CsH2AsO4 (P21/m) by MACE-MPA-0+D3(BJ) (machine-learned potential) -> volume 15.8 Å³ per atom [experiment: CsH2AsO4 (Fdd2): volume 15.72 Å³/atom (diffraction)]
NiWO4 (P2/c), (001) surface, 4.9 Å film by PBEsol -> largest atomic spin magnetic moment 1.531 μ_B
ZrGeO4 (Cmmm), (010) surface, 13.4 Å film by HSE06@PBE -> computed minimum direct energy gap 3.104 eV
Pt3SSe5, atomically thin sheet by HSEsol (remark: doubtful) -> electron affinity χ 4.30 eV
Ni3Fe (#139), (100)-oriented surface, 3.5 Å slab by PW91 (remark: doubtful: it includes the strain energy of another functional's geometry) -> surface energy per unit area 2.55 J/m2
TiNiSi2 (#31), (100)-oriented surface, 9.5 Å slab by PBEsol -> avg. NN distance rNN 2.381 Å, distance between the top and bottom atomic planes of the slab 7.848 Å, shortest nearest-neighbor distance 2.288 Å
TaN, (10-10)-oriented slab, ~8 Å thick, outermost Ta replaced by W by r2SCAN -> electronic DOS in a window of about ±0.2 eV centered on the Fermi energy 0.707 states/eV per atom
NbWCN (#156), (11-20)-oriented surface, 7.4 Å slab by PBE -> computed E_gap 0.00 eV
WMo2 (#12) by SevenNet-l3i5 (machine-learned potential) -> enthalpy of formation -0.04 eV/atom
TiMoAl6 (#12), tin replacing aluminum (next to 8 Al, 3 Mo and 1 Ti), on 1 of 18 sublattice sites by PET-OMAD-S (machine-learned potential) -> substitution energy 0.89 eV
Zn6Ga2AlBN8 (#1) by PET-OMAD-S+D3(BJ) (machine-learned potential) -> volume 12.9 Å³ per atom
ilmenite CdSnO3 (R-3), (0001) surface, 10.0 Å film by vdW-DF2 (remark: doubtful: it includes the strain energy of another functional's geometry) -> surface energy per unit area 0.85 J/m2
In3GaN2As2 (#115) by PBEsol -> electronic DOS in a window of about ±0.4 eV centered on the Fermi energy 0.177 states/eV per atom
LaAlO3 (I4/mcm), (100) surface, 10.8 Å film by PBE -> electron affinity χ 2.36 eV
NiCu2 (Immm) by WC -> enthalpy of formation 0.03 eV/atom
Ti2GaSeS2 (C2), (100) surface, 3.5 Å film by PBE -> computed E_gap 0.00 eV
In3AlGa2Se4Te2, atomically thin sheet by PBE0@PBE (remark: doubtful) -> ionisation energy 6.17 eV
WMo2S3Se3 (Cm), sheet, 2 layers by PBEsol (remark: doubtful) -> ionisation energy 4.93 eV
HfZr2CN2 (#42) by PBE -> computed E_gap 0.00 eV
Pb4SnS2Te3 (#166), (11-20)-oriented surface, 6.6 Å slab by r2SCAN -> avg. NN distance rNN 2.875 Å, distance between the top and bottom atomic planes of the slab 4.685 Å, shortest nearest-neighbor distance 2.514 Å
TiBiSc2O6 (#146) by PBE -> largest atomic spin magnetic moment 0.671 μ_B
cubic perovskite BaZrO3 by PBE -> computed largest spacing between adjacent energy levels near the Fermi level 3.150 eV, computed E_LUMO − E_HOMO 3.150 eV [experiment: band gap 4.93 eV (powder, diffuse reflectance)]
TaNb5N6 (#189), (10-10)-oriented surface, 8.9 Å slab by RPBE -> E_vac − EF 3.48 eV
ordered ZnS0.5Te0.5 (#156) by WC -> modulus of rigidity (Hill average) 22.68 GPa, Young's modulus E in the Hill approximation 60.73 GPa, elastic tensor component C11 94.13 GPa, elastic tensor component C12 48.89 GPa, elastic tensor component C13 40.35 GPa, elastic tensor component C33 118.3 GPa